According to PBEsol, a neutral Rh-on-Ca antisite in Ca4RhPd3 (P4/mmm) (32-atom cell) has a mean density of states in a window of roughly ±0.4 eV centred on E_F of 0.533 states/eV per atom.

At the r²SCAN level, D019 Fe3Ge (P63/mmc) shows a mean density of states in a window of roughly ±0.4 eV centred on E_F of 0.534 states/eV per atom, an electron spin polarization in an energy window around E_F of -19.97 % and a largest on-site spin moment of 2.477 Bohr magnetons. Experiment gives it an ordered moment of 2 μB (hexagonal kagome, Mn3Sn type, for Fe).

According to TM, Lu incorporated on the Pt sublattice (LuPt) in fluorite-type PtAl2 (No. 225) (1/16 substitution) has a mean density of states in a window of roughly ±0.4 eV centred on E_F of 0.378 states/eV per atom.

At the LDA level, YNi4Sn6 (No. 121) shows a mean density of states in a window of roughly ±0.4 eV centred on E_F of 0.544 states/eV per atom.

At the PBEsol level, ScAu8Ga2 (No. 2) shows a mean density of states in a window of roughly ±0.4 eV centred on E_F of 0.293 states/eV per atom, a Hill-averaged shear modulus G_H of 25.57 GPa, a VRH-averaged elastic modulus E of 72.39 GPa, a ν (Hill average) of 0.416, a longitudinal acoustic velocity (polycrystalline average) of 3.357 km s⁻¹ and an isotropic aggregate V_S of 1.276 km s⁻¹.

According to TM, Cr substituting for W in W2C (Pbcn) (1 in 16) has a mean density of states in a window of roughly ±0.4 eV centred on E_F of 0.520 states/eV per atom.

According to HSE06, Cu8Al3 (C2/m) has a mean density of states in a window of roughly ±0.4 eV centred on E_F of 0.219 states/eV per atom.

According to OFR2, a neutral vacancy on the Sc sublattice (VSc) in MgSc3O (No. 221) (40-site supercell) has a mean density of states in a window of roughly ±0.4 eV centred on E_F of 0.712 states/eV per atom.